With HSE06@PBE, we obtain for ordered In0.75Ga0.25Se in P3m1 (ε_[1-100] = +0.75%, uniaxial) a computed smallest direct gap of 0.899 eV. With PBEsol, we obtain for ordered Ge0.5Si0.5O2 in Cmmm (ε_[100] = +1.2%, uniaxial) a computed smallest direct gap of 2.988 eV. With HSE06@PBE, we obtain for beta-GaSe in P63/mmc a computed smallest direct gap of 1.548 eV. In the lab, it shows a smallest direct gap of 1.97 eV (powder, diffuse reflectance). Calculations on K2AgLuCl6 in Fm-3m (under 4 GPa) with HSE06+D3(BJ)-ATM yield a computed smallest direct gap of 5.631 eV. With HSE06, we obtain for K2Ag2SeTe in P4mm (under biaxial strain of +2% in the (001) plane) a computed smallest direct gap of 1.290 eV. With PBEsol, we obtain for PbHfO3 in I4/m (+2% biaxial strain in the (001) plane) a computed smallest direct gap of 2.335 eV. In experiments on unstrained PbHfO3 (perovskite, Pbam), the band gap is 3.4 eV (optical measurement). Calculations on ordered In0.5Ga0.5As in P3m1 (under biaxial strain of -1% in the (10-10) plane) with LAK yield a computed smallest direct gap of 0.229 eV. When In0.5Ga0.5As (alloy, F-43m) is measured, the band gap is 0.72 eV (polycrystal, 300 K, direct, n = 5e16 to 2.5e18 cm-3, photoconductivity). Calculations on CuSbF2Cl2 in Pmn2_1 with PBEsol0 yield a computed smallest direct gap of 2.997 eV. With HSEsol, we obtain for 1T-zirconium diselenide in P-3m1 (lattice parameters set to SnSe2 values) a computed smallest direct gap of 1.502 eV. In the lab, unstrained ZrSe2 (P-3m1) shows a smallest direct gap of 1.61 eV. Calculations on a sheet of S3Br with HSE06@PBE yield a computed smallest direct gap of 0.813 eV. With HSE06@PBE, we obtain for a sheet of WMoSe4 a computed smallest direct gap of 2.052 eV. With HSE06@PBE, we obtain for BaSrF4 in Pmn21 a computed smallest direct gap of 8.965 eV.